formula	symmetry	case	measured	functional	remark	result
orthorhombic silver copper sulfide	No. 63	-	volume = 18.00 Å³/atom (diffraction)	DFT (r2SCAN)	-	volume 18.3 Å³ per atom
beta-gallium oxide	No. 12	-	formation enthalpy = -260.3 kcal/mol, or -2.258 eV/atom (β, 298 K)	PBE0	-	formation energy -1.97 eV per atom
orthorhombic TiV₂N	No. 20	(111) slab	-	DFT (r2SCAN)	-	surface energy 2.68 J/m²
monoclinic LiWMoO₃(PO₄)₂	No. 8	-	-	r2SCAN+U	-	formation energy -2.34 eV per atom
orthorhombic Sr₂CrO₄	No. 71	-	-	r2SCAN+U	-	largest atomic moment 1.65 μB; magnetisation 0.00 T; lead of parallel spins over the best other order -59 meV per magnetic atom
Gd2Tl	P63/mmc	(10-12) surface	-	DFT (r2SCAN)	-	surface energy 0.99 J/m²
orthorhombic AlSiP₃	No. 62	-	-	the study of doping limits (r2SCAN+rVV10, against HSE06's band edges)	-	n-type doping limit below the conduction-band bottom -0.37 eV; p-type doping limit above the valence-band top -0.14 eV
tetragonal ordered HgTe₀.₂₅Se₀.₇₅	No. 121	-	-	r2SCANh	-	volume 30.7 Å³ per atom
TbPt2Cu3	P6/mmm	(20-21) surface	-	DFT (r2SCAN)	-	work function 4.03 eV
rhombohedral ordered Ga₀.₅Al₀.₅Sb	No. 160	-	-	DFT (PBEsol)	-	bulk modulus 53 GPa
triclinic NaBa₇Sr₈(O₂)₁₆	No. 1	-	-	r2SCAN0	-	calculated band gap 2.73 eV
rhombohedral CaPb₂Br₆	No. 166	-	-	r2SCAN+rVV10	-	bulk modulus 16 GPa
tetragonal Zn₂GeTe₄	No. 121	(101) slab	-	DFT (r2SCAN)	on (101), next to Te and Zn	barrier to splitting adsorbed H2 in r2SCAN 0.91 eV; barrier to splitting gaseous H2 in r2SCAN 0.856 eV; energy of H2's fragments side by side in r2SCAN 0.73 eV; transition-state energy for splitting H2 in r2SCAN 0.86 eV
tetragonal MgCdZn₂Te₄	No. 121	-	-	hybrid DFT (HSE06)	-	calculated least direct gap 2.21 eV; calculated band gap with spin-orbit coupling 1.91 eV
orthorhombic Mg₂VN₃	No. 36	-	-	DFT (r2SCAN)	-	volume 12.0 Å³ per atom
Rh8Zn5B4	Cmmm	-	-	DFT (r2SCAN)	-	formation energy -0.47 eV per atom
Th5Tc3	P63/mcm	-	-	DFT (PBEsol)	-	volume 24.2 Å³ per atom
chalcopyrite zinc germanium arsenide	No. 122	-	band gap = 1.15 eV	hybrid DFT (HSE06)	-	calculated band gap 0.98 eV
monoclinic LuAM	No. 14	-	-	DFT (r2SCAN)	-	volume 12.9 Å³ per atom
Bi16Ge16RuTe47	P1	-	-	r2SCAN+rVV10	-	formation energy -0.15 eV per atom
monoclinic PbHf₇(CN₂)₁₆	No. 5	-	-	r2SCANh	-	formation energy -0.49 eV per atom
cubic CdZn₂	No. 225	-	-	DFT (r2SCAN)	-	density 6.78 g/cm³; cohesive energy 1.11 eV/atom; states at Fermi level 0.334 per eV per atom
rhombohedral WAl₁₅Sb₁₂As₄	No. 160	-	-	r2SCAN+rVV10	-	density 4.43 g/cm³; energy above competing phases 137 meV/atom; cohesive energy 3.63 eV/atom
TaNb	Cmmm	(001) surface	-	DFT (r2SCAN)	on the Ta side of (001), next to Ta	barrier to splitting adsorbed H2O in r2SCAN 0.13 eV; energy of H2O's fragments side by side in r2SCAN -3.27 eV; transition-state energy for splitting H2O in r2SCAN -0.572 eV